DFT results

Lu6Ta3N7 in R-3m, rhombohedral, non-spin-polarized; DFT-r2SCAN; mean atomic volume 13.7 A^3/atom
Rb3Co2O5 in Cm, monoclinic; r²SCAN+U; magnetization M 0.00 μB/atom
Cu7Sn3S10 in C2, monoclinic; DFT-PBE; D_calc 4.60 g/cm^3; energy above the lowest-energy combination of other phases 4 meV/atom; cohesive energy per atom 3.58 eV per atom; DOS at EF 0.30 per eV per atom
Rb2PdI5 in C2/m, monoclinic; DFT-r2SCAN; D_calc 4.36 g/cm^3; energy above the lowest-energy combination of other phases 9 meV/atom; cohesive energy per atom 2.46 eV per atom
Mg2Cd2O3(OH)2 in P-3m1; r²SCAN+rVV10; D_calc 5.39 g/cm^3; energy above the lowest-energy combination of other phases 32 meV/atom; cohesive energy per atom 4.15 eV per atom
bismuth(I) iodide in P2_1/m, monoclinic; DFT-HSE06; calculated direct gap Eg^dir 1.47 eV [experiment: BiI (C2/m): band gap 0.09 eV (ARPES)]
NaCl-type hafnium monocarbide; DFT-r2SCAN; D_calc 12.66 g/cm^3; cohesive energy per atom 8.07 eV per atom; DOS at EF 0.115 per eV per atom [experiment: density 12.67 g/cm³ (fcc), cohesive energy 7.985 eV per atom (NaCl-type)]
tricesium hexafluoroscandate in P2_1/c, monoclinic; DFT-HSE06; calculated band-gap energy 8.51 eV
RaHfBr6 in R-3, rhombohedral; r²SCAN+rVV10; formation energy per atom -1.92 eV per atom
Nb2NiC in P6_3/mmc, hexagonal; DFT-r2SCAN; D_calc 7.94 g/cm^3; energy above the lowest-energy combination of other phases 202 meV/atom; cohesive energy per atom 6.59 eV per atom; DOS at EF 0.56 per eV per atom
Cu2ZnTcO6 in P-1, triclinic; DFT-r2SCAN; magnetization M 0.00 μB/atom
K2LiScP2 in P-4m2; r²SCANh; calculated band-gap energy 2.48 eV